First-principles data

Calculations on Zr<sub>2</sub>IBr<sub>3</sub> [Cm] with r2SCAN+rVV10 yield a magnetic moment of 0.00 μB/atom. With r2SCAN+rVV10, we obtain for YbOCl [P4/nmm] (remark: the magnetic order is undecided) a magnetic moment of 0.00 μB/atom. Experimentally, YbOCl (layered trigonal R-3m) has a saturation moment per atom of 0.5333 μB (single crystal, in a saturating field, along c, 1.8 K, vibrating sample magnetometry). With r2SCAN+U, we obtain for MoF4 [Cmmm] a lead of parallel spins over the best other order of -29 meV per magnetic atom. With r2SCAN, we obtain for NbRhP [Pnma] a magnetic moment of 0.00 μB/atom. With r2SCAN+U, we obtain for GdW<sub>2</sub>O<sub>7</sub>(OH) [Pc] a formation energy of -2.46 eV/atom. Calculations on K<sub>2</sub>CoPdF<sub>6</sub> [P2<sub>1</sub>/c] with r2SCAN+U yield a volume of 14.3 Å³/atom. With r2SCAN+rVV10, we obtain for SiAsH [R-3] a magnetic moment of 0.00 μB/atom. With r2SCANh, we obtain for NaAsTe<sub>2</sub> [Cc] a calculated least direct gap of 1.62 eV and a density of 4.48 g/cm³. With r2SCAN+rVV10, we obtain for AlRuO<sub>4</sub> [I4<sub>1</sub>md] a volume of 9.7 Å³/atom. With PBE0, we obtain for LiF [Fm-3m] a formation energy of -3.07 eV/atom. In the lab, it shows a formation enthalpy of -146 kcal/mol (rock salt). Calculations on BaMnFe<sub>4</sub>O<sub>8</sub> [P-31m] with r2SCAN+U yield a density of 4.95 g/cm³ and an energy above competing phases of 19 meV/atom. With PBE, we obtain for MoS2 [R3m] a magnetic moment of 0.00 μB/atom. With r2SCAN, we obtain for B2 YZn a shear modulus of 38 GPa and a Young's modulus of 95 GPa. With HSE06, we obtain for BiPO<sub>4</sub> [P2<sub>1</sub>/m] a formation energy of -1.98 eV/atom. In experiments on BiPO4 (monoclinic, P21/c), the formation enthalpy is -2.026 eV/atom. Calculations on CuZnBS3 [C2221] with r2SCAN yield a magnetic moment of 0.00 μB/atom. Calculations on Ca<sub>2</sub>AlVO<sub>5</sub> [Cm] with r2SCAN+U yield a formation energy of -3.16 eV/atom. With HSE06, we obtain for zircon-type LuPO<sub>4</sub> [I4<sub>1</sub>/amd] a bulk modulus in HSE06 of 153 GPa, a shear modulus in HSE06 of 73 GPa and a Young's modulus in HSE06 of 188 GPa. Measurements on LuPO4 (I41/amd) find a bulk modulus of 184 GPa (powder, high-pressure X-ray diffraction), a shear modulus of 73.3 GPa (Hill average of elastic constants measured by Brillouin scattering) and a Young's modulus of 192.1 GPa (Hill average of elastic constants measured by Brillouin scattering). With PBEsol+DMFT at 600 K with a fixed double counting, we obtain for TiFe<sub>5</sub> [F-43m] (double counting: fixed, kelvin: 600) a magnetic ions' share of the states at the poorer edge of the gap by DMFT, taken as 0 if there is no gap or a wide band sets it of 0.0 %. With r2SCAN, we obtain for Cs<sub>2</sub>AgScF<sub>6</sub> [Fm-3m] a volume of 18.0 Å³/atom. Calculations on Cs2NaLuCl6 double perovskite [Fm-3m] with PBE0 yield a calculated band gap of 7.46 eV. With r2SCAN linear response, we obtain for VO<sub>2</sub>(M1) [P2<sub>1</sub>/c] a mean-field Néel temperature by linear response of 177 K. With r2SCAN, we obtain for LiCuO [I4/mmm] a density of 4.27 g/cm³ and a cohesive energy of 4.07 eV/atom. With r2SCAN, we obtain for Li7NH4 [I4/mmm] a density of 1.08 g/cm³, an energy above competing phases of 107 meV/atom and a cohesive energy of 2.45 eV/atom. With r2SCAN, we obtain for Y3Ge5 [Fdd2] a density of 6.08 g/cm³, an energy above competing phases of -15 meV/atom, a cohesive energy of 4.74 eV/atom and a states at Fermi level of 0.35 per eV per atom.